Simulation summary

crystal	symmetry	system	theory	remark	ΔHf [eV atom⁻¹]	measured
HfV2SiC4	P3m1	-	AM05	doubtful: it includes the strain energy of another functional's geometry	0.0	-
Zn5HgSiO8	Immm	-	DFT-r2SCAN	-	-1.6	-
cubic rhodium monogermanide (RhGe)	F-43m	-	SevenNet-l3i5 (machine-learned potential)	-	0.1	RhGe (Pnma): formation enthalpy -113.8 kJ/mol (direct synthesis calorimetry)
trigonal Al3Cu5Ru4	P3m1	-	DFT-PBEsol	-	-0.1	-
trigonal Cu3Y3SeS5	P31m	-	DFT-HSE06	-	-1.6	-
orthorhombic Zr3CdO	Cmcm	-	DFT (LDA)	doubtful: it includes the strain energy of another functional's geometry	-1.4	-
Ba2AlO3Br	P4/nmm	-	DFT-PBEsol	-	-2.8	-
orthorhombic SnHgCu2S2Te2	Fmm2	-	PBEsol+D3(BJ)	-	-0.2	-
tetragonal Ga2Fe3Ti	P4/mmm	-	DFT-r2SCAN	doubtful: it relaxed to a cell whose proportions differ from the given one's by over 8%	-0.1	-
SnGeTe3	P21/c	-	rev-vdW-DF2	-	-0.1	-
hexagonal CdCuHf	P-62m	-	SevenNet-0 (machine-learned potential)	doubtful: it relaxed to a cell whose proportions differ from the given one's by over 8%	-0.1	-
trigonal Ga2Pt2ScAg	P-3m1	-	DFT (LDA)	doubtful: it includes the strain energy of another functional's geometry	-0.7	-
U3Si	I4/mcm	-	DFT-HSE06	doubtful: it includes the strain energy of another functional's geometry	-0.3	formation enthalpy -100 kJ/mol (fluorine bomb calorimetry)
cubic RbCs3F4	Im-3m	-	SCAN	-	-2.8	-
TiMnRh2	Pmmm	-	DFT-PBEsol	-	-0.5	-
Mg4PbP2As2	P4/mmm	-	DFT-PBEsol	-	-0.2	-
rhombohedral TmLiSe2	R-3m	-	SevenNet-l3i5 (machine-learned potential)	-	-1.7	-
trigonal Ga3B5N5As3	P3m1	-	OFR2	doubtful: it includes the strain energy of another functional's geometry	0.1	-
hexagonal AuCaP	P63/mmc	-	SCAN	-	-1.1	-
hexagonal CuHfSi	P63/mmc	-	DFT-r2SCAN	-	-0.6	-
InSnSb	Cm	-	DFT-HSE06	doubtful: it includes the strain energy of another functional's geometry	0.0	-
Pt5CuP	P4/mmm	-	MS1	-	-0.2	-
orthorhombic ZnSi5	Cmmm	-	PBEsol+D3(BJ)	doubtful: it includes the strain energy of another functional's geometry	0.3	-
K2GeBr6	I4/m	-	SevenNet-l3i5 (machine-learned potential)	-	-1.2	-
monoclinic Co4KRbTe4	C2/m	spins ferromagnetic	DFT (LDA)	doubtful: it includes the strain energy of another functional's geometry	-0.3	-
rhombohedral Zn4Hg3S3Te4	R3m	-	DFT-r2SCAN	-	-0.4	-
orthorhombic trinickel aluminide (Ni3Al)	Cmmm	-	RPA@PBEsol	doubtful: it includes the strain energy of another functional's geometry	-0.3	Ni3Al (Pm-3m): formation enthalpy -160 kJ/mol (give or take 0.017, at room temperature, by solution calorimetry)
tetragonal In2AlMnSr	P4/mmm	-	PET-OMat-S (machine-learned potential)	not the ground state	-0.1	-
Ga6BN2As5	Cm	-	DFT-PBEsol	-	-0.2	-
triclinic C6H4F8N2O6	P-1	-	r2SCAN+D3(BJ)	-	-0.9	-
LiHg2TlO4	I-42m	-	DFT-HSE06	-	-0.6	-
Sc2MnCuC	P4/mmm	-	PET-OMat-S (machine-learned potential)	not the ground state	-0.3	-